First-principles data

cubic Na2TlBi in Fm-3m
functional: DFT-PBE
volume per atom: 28.9 Å^3/atom

Ba2TaMoO6 in P4/mmm
functional: DFT-HSE06
volume per atom: 13.7 Å^3/atom

triclinic ordered AgTe2I0.5Br0.5 in P1
functional: r2SCAN+rVV10
volume per atom: 32.6 Å^3/atom

tetragonal CsTlI4 in I-4
functional: DFT-PBE
volume per atom: 55.3 Å^3/atom

hexagonal KHgAs in P63/mmc
functional: r2SCAN+rVV10
volume per atom: 28.9 Å^3/atom
measured: volume 29.24 Å³/atom (diffraction)

monoclinic BaS2O7 in P2/c
functional: DFT-HSE06
volume per atom: 17.1 Å^3/atom

orthorhombic GdPdGe2 in Cmcm
functional: DFT-r2SCAN
volume per atom: 19.7 Å^3/atom

trigonal Cs2TlGaF6 in P-3m1
functional: DFT-r2SCAN
volume per atom: 23.8 Å^3/atom

orthorhombic ErRhGeH in Pnma
functional: DFT-r2SCAN
volume per atom: 14.3 Å^3/atom

trigonal CuScSe2 in P3m1
functional: DFT-r2SCAN
volume per atom: 20.9 Å^3/atom

cubic Cs2ThBr6 in Fm-3m
functional: HSEsol
volume per atom: 39.0 Å^3/atom

Li2Ag2SnTe4 in Ccce
functional: DFT-r2SCAN
volume per atom: 30.6 Å^3/atom